- BaSn5 [P6/mmm]: HSE06 computed band gap 0.0 eV [observed: band gap = 0 eV (a metal, no gap)]